Simulation summary

compound  symmetry  theory  result  experiment
C$_{12}$H$_{10}$Br$_{4}$Hg$_{2}$N$_{4}$  P$\bar{1}$  r2SCAN+rVV10  elastic constant (C24) 2.6 GPa; elastic constant (C25) -1.4 GPa; elastic constant (C26) -7.5 GPa; elastic constant (C34) 1.1 GPa; elastic constant (C35) -7.5 GPa; elastic constant (C36) -0.2 GPa  -
VSbO$_{4}$  P2$_{1}$/c  DFT (r2SCAN)  elastic constant (C11) 332 GPa; elastic constant (C12) 170 GPa; elastic constant (C13) 152 GPa; elastic constant (C22) 285 GPa; elastic constant (C23) 163 GPa; elastic constant (C33) 395 GPa  -
Y$_{2}$Ag$_{7}$Al$_{3}$  P2/m  DFT (r2SCAN)  elastic constant (C11) 153 GPa; elastic constant (C12) 67.5 GPa; elastic constant (C13) 64.8 GPa; elastic constant (C22) 182 GPa; elastic constant (C23) 62.3 GPa; elastic constant (C33) 154 GPa  -
Sb$_{4}$O$_{2}$S$_{3}$  P$\bar{1}$  r2SCAN+rVV10  elastic constant (C11) 76.6 GPa; elastic constant (C12) 6.9 GPa; elastic constant (C13) 12.9 GPa; elastic constant (C22) 40.5 GPa; elastic constant (C23) 14.2 GPa; elastic constant (C33) 15.7 GPa  -
DyNi3Al9  R32  DFT (r2SCAN)  elastic constant (C11) 233 GPa; elastic constant (C12) 66.2 GPa; elastic constant (C13) 47.3 GPa; elastic constant (C33) 243 GPa; elastic constant (C44) 84.1 GPa; elastic constant (C14) 0.2 GPa  -
ZrPtSi2  Cmcm  DFT (r2SCAN)  elastic constant (C44) 82.2 GPa; elastic constant (C55) 89.0 GPa; elastic constant (C66) 89.6 GPa  -
KSb$_{4}$F$_{13}$  I$\bar{4}$  DFT (r2SCAN)  elastic constant (C16) 3.7 GPa  -
Y$_{12}$SnSi$_{4}$S$_{28}$  P1  DFT (r2SCAN)  elastic constant (C44) 42.4 GPa; elastic constant (C55) 35.6 GPa; elastic constant (C66) 41.6 GPa; elastic constant (C14) 2.9 GPa; elastic constant (C15) -0.2 GPa; elastic constant (C16) 1.9 GPa  -
La$_{2}$AuIn$_{8}$  P4/mmm  DFT (r2SCAN)  elastic constant (C11) 99.0 GPa; elastic constant (C12) 32.8 GPa; elastic constant (C13) 41.6 GPa; elastic constant (C33) 95.1 GPa; elastic constant (C44) 22.5 GPa; elastic constant (C66) 29.7 GPa  -
C$_{17}$H$_{11}$NdO$_{11}$  P$\bar{1}$  r2SCAN+rVV10  elastic constant (C11) 78.9 GPa; elastic constant (C12) 21.9 GPa; elastic constant (C13) 13.2 GPa; elastic constant (C22) 18.8 GPa; elastic constant (C23) 17.5 GPa; elastic constant (C33) 38.7 GPa  -
TiSiSb  P4/nmm  DFT (r2SCAN)  elastic constant (C11) 225 GPa; elastic constant (C12) 74.2 GPa; elastic constant (C13) 57.4 GPa; elastic constant (C33) 226 GPa; elastic constant (C44) 105 GPa; elastic constant (C66) 122 GPa  -
La2Ir4AuSn3  P-4m2  DFT (r2SCAN)  elastic constant (C11) 175 GPa; elastic constant (C12) 105 GPa; elastic constant (C13) 125 GPa; elastic constant (C33) 194 GPa; elastic constant (C44) 33.0 GPa; elastic constant (C66) 40.1 GPa  -
BaGeSe3  C2/m  r2SCAN+rVV10  elastic constant (C11) 33.3 GPa; elastic constant (C12) 20.2 GPa; elastic constant (C13) 27.7 GPa; elastic constant (C22) 71.0 GPa; elastic constant (C23) 25.0 GPa; elastic constant (C33) 43.2 GPa  -
V5As4  I4/m  DFT (r2SCAN)  elastic constant (C16) 2.5 GPa  -
TlCu$_{3}$Se$_{2}$  C2/m  DFT (r2SCAN)  elastic constant (C11) 83.7 GPa; elastic constant (C12) 23.0 GPa; elastic constant (C13) 37.6 GPa; elastic constant (C22) 89.0 GPa; elastic constant (C23) 30.7 GPa; elastic constant (C33) 56.8 GPa  -
AuCu3-type LaSn$_{3}$  -  DFT (r2SCAN)  elastic constant (C11) 79.2 GPa; elastic constant (C12) 49.3 GPa; elastic constant (C44) 33.9 GPa  C11 70.5 GPa (295 K, inelastic neutron scattering), C12 42 GPa (295 K, inelastic neutron scattering), C44 33.5 GPa (295 K, inelastic neutron scattering)